DFT results

TmPt3 (Pm-3m, #221) was studied in r2SCAN, where its atomic volume equals 16.7 Å³ per atom. When TmPt3 (Pm-3m) is measured, the volume is 16.48 Å³/atom (diffraction).
CsTa3O6(SeO3)2 (P-3m1, #164) was studied in RPBE, where its atomic volume equals 17.4 Å³ per atom. In experiments on it, the volume is 15.47 Å³/atom (293 K, diffraction).
Within PBE, Fe2TiO4 (Imma) is found to have an atomic volume of 10.8 Å³ per atom. Experiment gives Fe2TiO4 (Fd-3m) a volume of 11.14 Å³/atom (diffraction).
Within AM05, La10OSe14 (I41/acd, #142) is found to have an atomic volume of 26.0 Å³ per atom. Measurements on it find a volume of 26.70 Å³/atom (293 K, diffraction).
B2 ZrRu was studied in vdW-DF2, where its atomic volume equals 18.6 Å³ per atom. Experiment gives it a volume of 17.21 Å³/atom (diffraction).
argutite (GeO2) was studied in r2SCAN, where its atomic volume equals 9.3 Å³ per atom. In the lab, GeO2 (P42/mnm) shows a volume of 9.23 Å³/atom (diffraction).
K3NaSn3Se8 (P4/nbm, #125) was studied in PBE+D3, where its atomic volume equals 29.6 Å³ per atom.
Within revPBE+D3, pyrite-type SiP2 is found to have an atomic volume of 14.8 Å³ per atom. As measured, it has a volume of 15.28 Å³/atom (diffraction).
Within optB86b-vdW, Zn2P2S6 (C2/m, #12) is found to have an atomic volume of 19.8 Å³ per atom.
Within rev-vdW-DF2, Rb2CuVS4 (Fddd, #70) is found to have an atomic volume of 26.0 Å³ per atom. Experiment gives it a volume of 26.55 Å³/atom (293 K, diffraction).
Within r²SCAN-L, Ni2VGa (Fm-3m) is found to have an atomic volume of 12.0 Å³ per atom. In experiments on it, the volume is 12.23 Å³/atom (diffraction).
Within MS2, geversite (PtSb2) is found to have an atomic volume of 22.5 Å³ per atom. Measurements on it find a volume of 22.28 Å³/atom (diffraction).
cubic BaZrO3 (Pm-3m, #221) was studied in PET-OMat (a learned potential that was trained on PBE), at its own relaxed structure and not DFT's, where its atomic volume equals 15.2 Å³ per atom. When it is measured, the volume is 14.73 Å³/atom (diffraction).
CaB3O3(OH)5·4H2O (P21/c, #14) was studied in RPBE (remark: it relaxed far from the starting structure), where its atomic volume equals 9.7 Å³ per atom.
Within r²SCAN+rVV10, Na3Li(SO4)2·6H2O (R3c) is found to have an atomic volume of 9.3 Å³ per atom.
Within PBE0, orthorhombic LaGaO3 (Pnma) is found to have an atomic volume of 11.8 Å³ per atom. When it is measured, the volume is 11.74 Å³/atom (diffraction).
chalcopyrite ZnSnP2 (I-42d) was studied in r²SCAN0, where its atomic volume equals 22.4 Å³ per atom.
Within BLYP, BaMn2P2 (I4/mmm) is found to have an atomic volume of 21.5 Å³ per atom. When BaMn2P2 (I4/mmm) is measured, the volume is 21.29 Å³/atom (diffraction).
Within HSEsol, Fe4O5 (Cmcm, #63) is found to have an atomic volume of 9.6 Å³ per atom. Measurements on it find a volume of 9.94 Å³/atom (diffraction).
TlCr5Se8 (C2/m, #12) was studied in r2SCAN, where its atomic volume equals 21.7 Å³ per atom. Experiment gives it a volume of 20.76 Å³/atom (diffraction).
Within PBE, CoPS3 (C2/m) is found to have an atomic volume of 20.8 Å³ per atom.
HfAu3 (Pmmn, #59) was studied in r²SCANh, where its atomic volume equals 17.9 Å³ per atom.
hexagonal close-packed Tb was studied in vdW-DF-cx, where its atomic volume equals 30.5 Å³ per atom. Experimentally, it has a volume of 32.13 Å³/atom (diffraction).
Within r²SCAN+D4, L12 ScPt3 (Pm-3m) is found to have an atomic volume of 15.6 Å³ per atom. Experimentally, it has a volume of 15.45 Å³/atom (diffraction).
Within B3LYP, CdSb (Pbca, #61) is found to have an atomic volume of 31.4 Å³ per atom. In experiments on it, the volume is 28.46 Å³/atom (diffraction).
FeSi-type OsSi (P213) was studied in LAK, where its atomic volume equals 13.6 Å³ per atom. In experiments on it, the volume is 13.22 Å³/atom (diffraction).
monoclinic TaNi3 was studied in B3LYP, where its atomic volume equals 12.4 Å³ per atom. In the lab, TaNi3 (Pmmn) shows a volume of 12.34 Å³/atom (diffraction).
CrF3 (R-3c) was studied in rVV10, where its atomic volume equals 11.7 Å³ per atom.
cubic TiBr4 was studied in PBEsol, where its atomic volume equals 37.0 Å³ per atom. In the lab, it shows a volume of 35.67 Å³/atom (diffraction).
CuInTe2 (I-42d) was studied in PBE0, where its atomic volume equals 30.5 Å³ per atom. Measurements on it find a volume of 29.33 Å³/atom (diffraction).
Within r²SCAN+rVV10, C15 TaCo2 (Fd-3m) is found to have an atomic volume of 12.7 Å³ per atom. Measurements on it find a volume of 12.59 Å³/atom (diffraction).
K2Mg(CO3)2 (R-3m, #166) was studied in B3LYP, where its atomic volume equals 12.5 Å³ per atom.